With SG4, we obtain for Cu3Sb (P6_3/mmc) an enthalpy of formation of 0.0 eV per atom. Measurements on Cu3Sb (phase not stated) find a formation enthalpy of -2.5 kcal/mol, or -0.0271 eV/atom (298 K).

Calculations on Ni4Cu3In3 (P2/m) with rVV10 yield an electronic DOS in a window of about ±0.2 eV centered on the Fermi energy of 0.563 states/eV per atom.

With MACE-MPA-0 (machine-learned potential), we obtain for HfTa2VC3 (R3m) a G_VRH of 105.1 GPa, an E_VRH of 277.3 GPa, a stiffness matrix element C11 of 486.7 GPa, a stiffness matrix element C12 of 162.1 GPa, a stiffness matrix element C13 of 150.3 GPa and a stiffness matrix element C33 of 403.4 GPa.

Calculations on SrAuZnAs2 (I-4m2) with DFT-LDA yield an electronic DOS in a window of about ±0.2 eV centered on the Fermi energy of 0.336 states/eV per atom.

With GGA-PBEsol, we obtain for SrCuInS3 (Cmcm) a cell volume per atom of 20 Å³/atom.

With DFT-LDA, we obtain for NiGa2 (P4/mmm) a cell volume per atom of 14 Å³/atom.

With r²SCAN+rVV10, we obtain for Hf4SnS4Se6 (P3m1) (uniaxial strain ε = +3% along [1-100]) a mean transverse strain ε_trans of -0.608 %.

Calculations on CrPtF6 (P-31c) with r2SCAN meta-GGA yield a cell volume per atom of 12 Å³/atom.

Calculations on Ni9GeSb2 (P4/mmm) with GGA-PBEsol yield a stiffness matrix element C33 of 288.6 GPa, a stiffness matrix element C44 of 91.35 GPa, a Poisson's ratio (Hill) of 0.322, a longitudinal wave speed cL in a polycrystal of 5.620 km/s, a transverse sound velocity vt of the polycrystalline aggregate of 2.881 km/s and an elastic Debye temperature θD of 420.2 K.

With MS2, we obtain for TaAlGe (Cmcm) (remark: doubtful: it includes the strain energy of another functional's geometry) an enthalpy of formation of -0.2 eV per atom.

Calculations on ordered NbSe0.5S0.5 (Cm) (under biaxial strain of +1% in the (001) plane) with MS-B86bl yield a calculated Eg of 0.0 eV.

Calculations on Bi3Se4 (R-3m) (under biaxial strain of -1% in the (0001) plane) with r²SCAN+D3(BJ) yield a lattice constant a of 4.278 Å, a lattice parameter c of 38.34 Å, a ρ of 7.728 g cm⁻³, a mean NN distance of 2.895 Å, a smallest first-neighbour distance of bismuth of 2.841 Å and a largest Bi–ligand distance in the first coordination shell of 3.165 Å. Experimentally, unstrained Bi3Se4 (rhombohedral, related to tetradymite, R-3m) has a = 4.23, c = 40.5 Å (hexagonal axes, electron diffraction).

With HSE06 hybrid DFT, we obtain for RuBi2 (Fm-3m) a cell volume per atom of 24 Å³/atom.

With GGA-PBEsol, we obtain for MgGeTe2 (P4/mmm) a bulk modulus K of 54 GPa.

Calculations on Ti4GaSn (P-6m2) with LAK yield a cell volume per atom of 18 Å³/atom.

Calculations on Sc3S4 (C2/m) (-0.75% biaxial strain in the (010) plane) with TM yield a calculated Eg of 0.0 eV.

Calculations on TaRu3 (I4/mmm) (at the lattice parameters of TaAl3) with GGA-PBEsol yield a bulk modulus K of 203 GPa.

Calculations on PbHg4S3Se2 (I4mm) with PET-OMAD-S (machine-learned potential) yield an enthalpy of formation of -0.1 eV per atom.

Calculations on GdKS2 (R-3m) with DFT-LDA yield a magnetization M of 1.8 μ_B/atom.

With OFR2, we obtain for orthorhombic perovskite SrMoO3 (Imma) (uniaxial strain ε = +1.5% along [001]) (remark: doubtful) an electronic DOS in a window of about ±0.2 eV centered on the Fermi energy of 0.408 states/eV per atom.

Calculations on TaNi4Al5 (P4/mmm) with rMS-RPBEl yield a cell volume per atom of 13 Å³/atom.

Calculations on Fe4MnCoPt4Ni2 (P4mm) with GGA-PBEsol yield an enthalpy of formation of -0.1 eV per atom.

Calculations on W (Fd-3m) (under biaxial strain of +1.5% in the (001) plane) with DFT-LDA yield a cell volume per atom of 16 Å³/atom. Measurements on unstrained W (Im-3m) find a volume of 15.85 Å³/atom (298 K, diffraction).

Calculations on andalusite (Al2SiO5) with GGA-PBEsol yield a calculated smallest direct gap of 4.875 eV. As measured, it has a band gap of 9.2 eV (andalusite, 300 K, normal-incidence specular reflectance).